Simulation summary

LaCoGeH [P4/nmm] was studied in r2SCAN, where its V/N equals 16.5 Å³ per atom. Within r²SCAN+U, layered lithium cobalt dioxide is found to have a V/N of 8.0 Å³ per atom. In the lab, it shows a volume of 8.06 Å³/atom (diffraction). MgInGaS4 [R3m] was studied in r²SCAN+rVV10, where its V/N equals 22.1 Å³ per atom. YScS2 [P63/mmc] was studied in r2SCAN, where its V/N equals 19.5 Å³ per atom. Ra2SrCl6 [I4/mmm] was studied in r²SCAN+rVV10, where its V/N equals 32.5 Å³ per atom. TaGe2 [I4/mcm] was studied in r²SCAN+rVV10, where its V/N equals 17.8 Å³ per atom. When TaGe2 (P6222) is measured, the volume is 15.79 Å³/atom (diffraction). CsNaTiO3 [Cmcm] was studied in r2SCAN, where its V/N equals 15.8 Å³ per atom. Within r²SCAN+rVV10, K2GaAlSi2 [P-6m2] is found to have a V/N of 27.3 Å³ per atom.